Simulation summary

- Y₂SiO₄Se (Pbcm): r2SCAN (remark: without LO-TO splitting) highest Γ-point phonon frequency 976 cm-1
- Sr₃YIrO₆ (R3̄c): r2SCAN (remark: without LO-TO splitting) highest Γ-point phonon frequency 587 cm-1
- TlErSe₂ (R3̄m): r²SCAN+rVV10 (remark: without LO-TO splitting) highest Γ-point phonon frequency 169 cm-1
- CuMg2GaS4 (I-42m): r2SCAN (remark: without LO-TO splitting) highest Γ-point phonon frequency 375 cm-1
- BaZrTeO₆ (P3̄1c): r2SCAN (remark: without LO-TO splitting) highest Γ-point phonon frequency 687 cm-1
- alpha-SnSe (Pnma): r²SCAN+rVV10 (remark: without LO-TO splitting) highest Γ-point phonon frequency 193 cm-1
- Ca3V2O3S4 (P63): r2SCAN (remark: without LO-TO splitting) highest Γ-point phonon frequency 843 cm-1
- Y₂O(CN₂)₂ (C2/c): r2SCAN (remark: without LO-TO splitting) highest Γ-point phonon frequency 2079 cm-1
- Li₄(O₂)₃ (Cc): r2SCAN (remark: has imaginary modes; without LO-TO splitting) highest Γ-point phonon frequency 1188 cm-1
- In3(BF4)F2 (Cmcm): r²SCAN+rVV10 (remark: has imaginary modes; without LO-TO splitting) highest Γ-point phonon frequency 1105 cm-1
- Ca3Sn2S7 (P63): r²SCAN+rVV10 (remark: without LO-TO splitting) highest Γ-point phonon frequency 383 cm-1
- wolframite-type NiMoO₄ (P2/c): PBEsol+U (remark: without LO-TO splitting) highest Γ-point phonon frequency 858 cm-1 [observed: highest zone-centre phonon 852 cm⁻¹ (polycrystal, 295 K, Raman spectroscopy)]